| Formula | Space group | System | Functional | Remark | Result | experimental value |
|---|---|---|---|---|---|---|
| 2H-silicon | - | ε_[1-100] = -1.2%, uniaxial | PBE | - | atomic volume 20.3 Å^3/atom | unstrained Si (Fd-3m): volume = 20.02 Å³/atom (298 K, diffraction) |
| Co2Pd2SiGe | P-6m2 | - | r2SCAN | not the ground state | magnetic moment per atom 0.50 μB/atom | - |